First-principles data

formula & symmetry & case & functional & remark & highest zone-center phonon frequency [cm⁻¹] & experimental value \\
\hline
WZnO4 & P2/c & +2% uniaxial strain along [010] & HSE & without LO-TO splitting & 924 & unstrained WZnO4 (P2/c): highest zone-centre phonon 906 cm⁻¹ (Raman spectroscopy) \\
ordered Ta0.5Nb0.5W & P2/m & - & GGA-PBEsol & without LO-TO splitting & 248 & - \\
LuY3O6 & P3m1 & - & GGA-PBEsol & without LO-TO splitting & 554 & - \\
Si3C & C2/m & - & GGA-PBEsol & without LO-TO splitting & 699 & - \\